Within DFT-PBEsol, Re$_{2}$NiSn$_{3}$ (Cmmm, No. 65) is found to have an average volume per atom of 19.1 Å³ per atom.
Within r2SCAN+SOC, MgRh$_{5}$ (R32, No. 155) (+2.4% biaxial strain parallel to (0001)) is found to have an average volume per atom of 14.4 Å³ per atom.
Measurements on SrZnO2 (Pnma) at ambient pressure find a volume of 13.90 Å³/atom (diffraction). SrZnO2 (Pnma) (at 8 GPa) was studied in DFT (r2SCAN), where its average volume per atom equals 12.8 Å³ per atom.
Mo$_{2}$InC (P$\bar{6}$m2, No. 187) was studied in PET-OMAD-S (machine-learned potential), where its average volume per atom equals 14.1 Å³ per atom.